Q: What does GGA-PBEsol give for perovskite SrSnO3 ((111) film at -2% biaxial strain, space group P21/c, pseudocubic axes a ≤ b ≤ c) (remark: not checked against measurements)?
A: The lattice constant a is 4.004 Å, the lattice constant b is 4.018 Å, the lattice constant c is 4.018 Å, the volume per formula unit is 64.58 Å³, the mean bond angle at the anions that join octahedra is 155.4 degrees and the largest deviation of a cell angle from 90° is 1.5 degrees.

Task: estimate the r2SCAN+rVV10 result for Y-doped wurtzite AlN with Y on 16.7% of cation sites (zero external stress, random alloy modelled by one Al40Y8N48 SQS) (remark: not checked against measurements).
Answer: lattice constant a 3.224 Å and lattice constant c 5.075 Å

Task: estimate the r2SCAN meta-GGA result for a random wurtzite Al0.833In0.167N alloy.
Answer: lattice constant a 3.176 Å, lattice constant c 5.112 Å, mean Al-N bond length 1.904 Å and mean In-N bond length 2.117 Å

Task: estimate the r2SCAN meta-GGA result for polar o-phase (Pca21) HfO2 containing uncompensated O vacancies at a site concentration of 1.56% (Hf32O63 periodic cell, no epitaxial constraint, relaxed lattice) (remark: not checked against measurements).
Answer: lattice constant a 5.244 Å, lattice constant b 5.029 Å and lattice constant c 5.051 Å

When YSi (Cmcm) is measured, a = 4.25, c = 3.83 Å (on the paper's own axes).
Task: estimate the r2SCAN meta-GGA result for CrB-type YSi (Cmcm) (axes c < a < b).
Answer: lattice constant a 4.285 Å, lattice constant b 10.562 Å and lattice constant c 3.841 Å

Q: What does DFT-LDA give for zinc blende AlN with Sc on 4.17% of the cation sites (stress-free, one quasi-random Al46Sc2N48 cell)?
A: The lattice constant a is 4.362 Å.

Q: What does r2SCAN meta-GGA give for polar orthorhombic (Pca21) HfO2 with Er on 6.25% of the cation sites and compensating vacancies on 1.56% of the O sites ((001) film at +2% biaxial strain, one quasi-random Hf30Er2O63 cell) (remark: not checked against measurements)?
A: The lattice constant a is 5.365 Å, the lattice constant b is 5.145 Å and the lattice constant c is 5.032 Å.

Q: What does GGA-PBEsol give for perovskite BaZrO3 (stress-free, space group I4/mcm, pseudocubic axes a ≤ b ≤ c) (remark: its symmetry isn't settled)?
A: The lattice constant a is 4.171 Å, the lattice constant b is 4.172 Å, the lattice constant c is 4.191 Å and the volume per formula unit is 72.93 Å³.

Task: estimate the r2SCAN meta-GGA result for a random zinc-blende ZnSe0.5Te0.5 alloy.
Answer: lattice constant a 5.893 Å, mean Se-Zn bond length 2.483 Å and mean Te-Zn bond length 2.625 Å

Q: What does DFT-LDA give for BaSnO3 crystallized in a perovskite lattice ((001) film at +3% biaxial strain, space group Fmmm, pseudocubic axes a ≤ b) (remark: not checked against measurements; its symmetry isn't settled)?
A: The lattice constant a is 4.208 Å, the lattice constant b is 4.208 Å, the lattice constant c is 4.008 Å, the volume per formula unit is 70.97 Å³ and the mean bond angle at the anions that join octahedra is 172.5 degrees.

Q: What does r2SCAN+rVV10 give for a rutile cell of 8 TiO2 formula units with 1 Ti replaced with Al and 1 H inserted interstitially (most stable candidate in the search, (101) layer of P1 symmetry locked in plane to the SnO2 lattice, rutile prototype axes) (remark: not checked against measurements; for one orientation of the dopants)?
A: The lattice constant a is 4.810 Å, the lattice constant b is 4.687 Å, the lattice constant c is 2.918 Å, the volume per formula unit is 32.83 Å³ and the largest deviation of a cell angle from 90° is 3.5 degrees.

Task: estimate the GGA-PBEsol result for polar orthorhombic (Pca21) HfO2 with Si on 6.25% of the cation sites ((111) film, +2% biaxial strain, one Hf30Si2O64 SQS) (remark: not checked against measurements; the polar phase is strongly distorted).
Answer: lattice constant a 5.309 Å, lattice constant b 5.036 Å and lattice constant c 5.023 Å

Q: What does GGA-PBEsol give for zb-AlN:Ca,Ta with Ca on 4.17% and Ta on 2.08% of cation sites (zero external stress, random alloy modelled by one Al45Ca2TaN48 SQS) (remark: not checked against measurements)?
A: The lattice constant a is 4.421 Å.

Q: What does GGA-PBEsol give for polar orthorhombic (Pca21) ZrO2 with Ti on 18.8% of the cation sites (stress-free, one quasi-random Zr26Ti6O64 cell) (remark: not checked against measurements)?
A: The lattice constant a is 5.238 Å, the lattice constant b is 4.987 Å and the lattice constant c is 5.027 Å.

Task: estimate the r2SCAN+rVV10 result for anatase TiO2 with 1 Zn for Ti and 2 F for O in 8 formula units (lowest arrangement found, stress-free, space group P-42m, the ideal anatase cell's axes a ≤ b) (remark: not checked against measurements).
Answer: lattice constant a 3.802 Å, lattice constant b 3.802 Å, lattice constant c 9.542 Å and volume per formula unit 34.49 Å³

Task: estimate the r2SCAN+rVV10 result for oxygen-deficient Bi-doped rutile TiO2 (2 Ti-site Bi and 1 O vacancy in 16 f.u.) (most stable configuration found, cell and ions fully relaxed, Cm symmetry, ideal rutile axes (a ≤ b)) (remark: not checked against measurements; the rutile cell can't hold a distortion that may lower it).
Answer: lattice constant a 4.624 Å, lattice constant b 4.624 Å, lattice constant c 3.032 Å, volume per formula unit 32.41 Å³ and largest deviation of a cell angle from 90° 0.3 degrees

Task: estimate the r2SCAN meta-GGA result for Mg/Zr co-doped rocksalt GaN with 8.33% Mg and 8.33% Zr on the cation sites (zero external stress, random alloy modelled by one Ga40Mg4Zr4N48 SQS) (remark: not checked against measurements).
Answer: lattice constant a 4.272 Å

Q: What does r2SCAN meta-GGA give for wurtzite Al0.75Sc0.25N co-doped with Hf on 8.33% of cation sites and C on 8.33% of anion sites (zero external stress, random alloy modelled by one Al32Sc12Hf4C4N44 SQS) (remark: not checked against measurements)?
A: The lattice constant a is 3.294 Å and the lattice constant c is 4.970 Å.

Task: estimate the HSE06 hybrid DFT result for w-Al0.67Sc0.33N with 6.25% Ge and 2.08% compensating vacancies on the cation sublattice (zero external stress, random alloy modelled by one Al28Sc16Ge3N48 SQS) (remark: not checked against measurements).
Answer: lattice constant a 3.270 Å and lattice constant c 5.003 Å

Task: estimate the r2SCAN+rVV10 result for Ca/Hf co-substituted wurtzite GaN with cation-site fractions of 8.33% Ca and 8.33% Hf ((0001) film, 0% biaxial strain, one Ga40Ca4Hf4N48 SQS) (remark: not checked against measurements).
Answer: lattice constant a 3.262 Å and lattice constant c 5.223 Å

In the lab, MgAu2Ga (P63/mmc) shows a = 4.402, c = 8.54 Å (297 K, diffraction).
Task: estimate the GGA-PBEsol result for MgAu2Ga (P63/mmc).
Answer: lattice constant a 4.3763 Å and lattice constant c 8.6148 Å

Task: estimate the r2SCAN meta-GGA result for Gd-doped wurtzite GaN with Gd on 41.7% of cation sites (zero external stress, random alloy modelled by one Ga28Gd20N48 SQS) (remark: not checked against measurements).
Answer: lattice constant a 3.475 Å and lattice constant c 5.418 Å

Task: estimate the GGA-PBEsol result for polar Pca2₁ HfO2 containing Sr on 3.12% of cation sites together with compensating O-site vacancies on 1.56% of O sites ((111) film, +2% biaxial strain, one Hf31SrO63 SQS) (remark: not checked against measurements).
Answer: lattice constant a 5.286 Å, lattice constant b 5.065 Å and lattice constant c 5.097 Å

Q: What does GGA-PBEsol give for layered hexagonal (held flat) Al0.75Sc0.25N with Ga on 8.33% of the cation sites (clamped to the wurtzite phase's (0001) plane at -3% biaxial strain, one quasi-random Al32Sc12Ga4N48 cell) (remark: not checked against measurements)?
A: The lattice constant a is 3.132 Å and the lattice constant c is 4.675 Å.